Q: What does EAM (force field) give for AlCuPt2 (space group P4/mmm, No. 123) (+3.6% [001] uniaxial strain) (remark: doubtful: it relaxed to a cell whose proportions differ from the given one's by over 8%)?
A: The volume is 14 Å³ per atom.

Q: What does PBEsol give for CuTe (space group Fm-3m, No. 225)?
A: The density of states within about 0.2 eV of the Fermi level is 0.489 states/eV per atom and the mean Fermi velocity is 9.576 10⁵ m/s.

Task: estimate the PBEsol result for rock-salt TiN (space group Fm-3m, No. 225).
Answer: density of states within about 0.2 eV of the Fermi level 0.401 states/eV per atom, mean Fermi velocity 7.355 10⁵ m/s, shear modulus (Hill average) 201.4 GPa, Young's modulus (Hill average) 494.3 GPa, elastic constant C12 131.2 GPa and elastic constant C44 171.5 GPa
In experiments on it, the shear modulus is 192 GPa (cubic), the Young's modulus is 450 GPa (298 K), the C12 is 165 GPa (cubic) and the C44 is 163 GPa (cubic).

Task: estimate the r2SCAN result for In2BP2As (space group Imm2).
Answer: volume 21 Å³ per atom

Q: What does PBEsol give for an ultrathin sheet of ordered W0.5Mo0.5S2?
A: The electron affinity is 4.2 eV.

Task: estimate the PBE+D3(BJ) result for SnF4 (space group P2/c, No. 13).
Answer: mean distance from the F site to its first shell of neighbours 2.042 Å

Task: estimate the PET-OMat-S (machine-learned potential) result for HfWO5 (space group I4mm).
Answer: volume 20 Å³ per atom

Q: What does PET-OMat-S (machine-learned potential) give for Ga2AlInO6 (space group R3)?
A: The volume is 10 Å³ per atom.

Task: estimate the PBEsol result for AlSb (space group F-43m, No. 216) (remark: doubtful: the k-points may have missed a band edge, or a crossing of bands).
Answer: electron effective mass 0.34 electron masses
Measurements on it find an electron mass of 0.39 m_e (300 K).

Task: estimate the PET-OMAD-S (machine-learned potential) result for Ge3Si3N8 (space group R3).
Answer: lowest optical phonon at the zone centre (negative if imaginary) 165.2 cm⁻¹

Q: What does GFN1-xTB (tight binding) give for SnSi2Ge3 (space group I-4m2, No. 119) (under biaxial strain of +1% in the (001) plane)?
A: The volume is 25 Å³ per atom.

Task: estimate the HSE06@PBE result for MgZnO2 (space group Cm) (+1% biaxial strain in the (010) plane).
Answer: calculated band gap 3.6 eV
In the lab, Mg0.5Zn0.5O (alloy) shows a band gap of 4.5 eV (film, metastable solid solution).

Q: What does SevenNet-0+D3(BJ) (machine-learned potential) give for SnO2 (space group P6222, No. 180) (at p = 6 GPa)?
A: The volume is 19 Å³ per atom.
Measurements on SnO2 (P42/mnm) at ambient pressure find a volume of 11.92 Å³/atom (diffraction).

Q: What does PBE give for Mn4H5 (space group P-42m, No. 111)?
A: The density of states within about 0.2 eV of the Fermi level is 0.467 states/eV per atom, the spin polarisation near the Fermi level is -39.27 % and the largest spin moment on one atom is 2.913 μB.

Task: estimate the vdW-DF-cx result for Hf3Zr2Ba2O12 (space group R-3, No. 148).
Answer: calculated band gap 4.4 eV

Q: What does SevenNet-0 (machine-learned potential) give for SnRuPb2O6 (space group I4/m, No. 87)?
A: The formation energy is -1.2 eV per atom.

Q: What does r2SCAN give for PtS (space group P42/mmc, No. 131)?
A: The lowest optical phonon at the zone centre (negative if imaginary) is 108.0 cm⁻¹.

Q: What does HSEsol give for In2ZnSiO6 (space group P-6m2, No. 187)?
A: The calculated smallest direct gap is 0.527 eV.

Q: What does PBEsol give for L11 PtCu (space group R-3m, No. 166) (in the unit cell of RhPt)?
A: The calculated band gap is 0.0 eV.

Q: What does rSCAN give for cubic perovskite BiKO3 (space group Pm-3m, No. 221)?
A: The formation energy is -1.2 eV per atom.

Q: What does PBEsol give for K2NiF4-type MgRb2F4?
A: The elastic constant C33 is 76.82 GPa, the elastic constant C44 is 14.37 GPa, the Poisson's ratio (Hill average) is 0.286, the longitudinal speed of sound in a polycrystal is 4.353 km/s, the transverse speed of sound in a polycrystal is 2.384 km/s and the elastic Debye temperature is 313.6 K.

Task: estimate the PBE result for ordered MnSe0.5Te0.5 (space group P-6m2, No. 187) (under biaxial strain of -1.6% in the (0001) plane).
Answer: largest spin moment on one atom 3.847 μB, energy relative to the unstrained cell 3.582 meV/atom and mean in-plane stress, positive in tension -1.396 GPa

Q: What does PBE give for TiSiC2 (space group P63mc, No. 186) (under biaxial strain of +1.6% in the (11-20) plane)?
A: The strain normal to the (11-20) plane is -0.876 %.

Task: estimate the HSE06@PBE result for GeSiO4 (space group C2221).
Answer: calculated band gap 6.1 eV